As measured, Ni2V2O7 (P21/c) has a volume of 11.33 Å³/atom (diffraction). DFT-PBEsol predicts that Ni2V2O7 (space group C2/m, No. 12) has a cell volume per atom of 11.4 Å³/atom. DFT (r2SCAN) predicts that Sr5Ca2 (space group C2/c, No. 15) has a ΔHf of 0.02 eV/atom. r2SCAN+rVV10 gives the (100) Ca2MgRh2 surface (space group P4/mbm, No. 127) (t_film = 13.9 Å) a work function φ of 3.05 eV. DFT (r2SCAN) gives Co8NiB2Si4 (space group I-42m, No. 121) a DOS within ~0.4 eV of EF of 0.776 states/eV per atom. hybrid DFT (HSE06) predicts that an indium substitutional on molybdenum (In_{Mo}) in MoP2 (space group Cmc21, No. 36) (x_In = 25%) has a DOS within ~0.4 eV of EF of 0.226 states/eV per atom. DFT (LDA) predicts that Rh2Co3Ni (space group C2/m, No. 12) has a DOS within ~0.4 eV of EF of 1.518 states/eV per atom, a spin polarisation in the vicinity of the Fermi level of -11.57 % and a largest atomic spin magnetic moment of 1.618 Bohr magnetons. PET-OMAD-S (machine-learned potential) gives Au3SnSb2 (space group Fmmm) a VRH shear modulus G of 12.49 GPa, a modulus of elasticity (Hill average) of 35.73 GPa, a Poisson's ratio νH in the Hill approximation of 0.431, a speed of sound (longitudinal, polycrystalline) of 2.966 km/s, a transverse acoustic velocity vT in polycrystalline form of 1.036 km/s and an elastic-constant Debye temperature TD of 123.9 K. rSCAN gives a neutral silicon vacancy (V_{Si}) (site 2 of 2) in BaSrMg2Si2 (space group P4mm, No. 99) (24-atom supercell) a DOS within ~0.4 eV of EF of 0.352 states/eV per atom. hybrid DFT (HSE06) gives RbK5P2 (space group P3m1) a ΔHf of -0.23 eV/atom. vdW-DF2 predicts that Mn2MoWPt2Ni2 (space group Fmmm, No. 69) (remark: doubtful) has a total magnetic moment per atom of 0.25 Bohr magnetons per atom. r2SCAN+D3(BJ) gives an aluminum substitutional on silicon (Al_{Si}) (next to 4 Ir and 1 Si) in La2Ir3RhSi4 (space group C222, No. 21) (substitution level 1/12) a substitutional energy of 0.38 eV. r2SCAN+rVV10 gives a germanium substitutional on iron (Ge_{Fe}) in Cs4Fe2O5 (space group C2/c, No. 15) (substitution level 1/8) (remark: not the ground state; doubtful: it includes the strain energy of another functional's geometry) a substitutional energy of -0.67 eV. PBEsol+D3 gives an ultrathin sheet of Ag2TeI6 (space group P-31m, No. 162) (2-layer slab) a valence band maximum below the vacuum level of 5.59 eV. DFT (r2SCAN) predicts that In5P3S3 (space group Pmm2, No. 25) has an orientationally averaged effective hole mass (harmonic average) of 1.345 m0 and an optical transition energy (median) of 4.945 eV. DFT-PBEsol gives Mg4IrRh3 (space group R-3m) a cell volume per atom of 14.7 Å³/atom. DFT-PBEsol gives a copper substitutional on nickel (Cu_{Ni}) (next to 8 Al and 6 Ni) in RuNi3Al4 (space group P4/mmm, No. 123) (substitution level 1/12) a substitutional energy of 0.79 eV. rVV10 gives neutral titanium on the tellurium site (Ti_{Te}) (next to 2 Ni and 2 Ti) in TiNi2Te3 (space group P21/m, No. 11) (24-atom simulation cell, with respect to the elemental phases) a formation energy E_f of 2.47 eV. AK13 predicts that Ag4Ga4Se3S5 (space group P1, No. 1) has an orientationally averaged effective hole mass (harmonic average) of 0.781 m0. DFT (r2SCAN) predicts that a (001) film of NbIr (about 10 Å thick, with V for the outermost Nb) has a calculated electronic band gap of 0.00 eV. DFT (LDA) gives the (11-20) KNaHg2Br6 surface (space group R-3, No. 148) (t_film = 14.2 Å) a valence band maximum below the vacuum level of 6.83 eV. rev-vdW-DF2 predicts that the (100) CdHg2STe2 surface (space group Imm2, No. 44) (t_film = 11.2 Å) has a CBM depth below vacuum of 4.70 eV. Experiment gives CdSe0.6Te0.4 (hexagonal, P63mc) a band gap of 1.55 eV (film, optical absorption). hybrid DFT (HSE06) predicts that the (010) ordered CdSe0.6Te0.4 surface (space group R3m, No. 160) (t_film = 8.8 Å) has a calculated electronic band gap of 2.12 eV. DFT (r2SCAN) gives Ta3W4 (space group I4/mmm, No. 139) a cell volume per atom of 16.7 Å³/atom. DFT-PBEsol predicts that the (101) UBi2 surface (space group P4/nmm, No. 129) (t_film = 7.9 Å) (remark: not the ground state; doubtful) has a mean distance to the closest neighbouring atom of 3.099 Å, a film thickness t from the outermost nuclear positions of 6.795 Å and a smallest interatomic separation of 3.042 Å.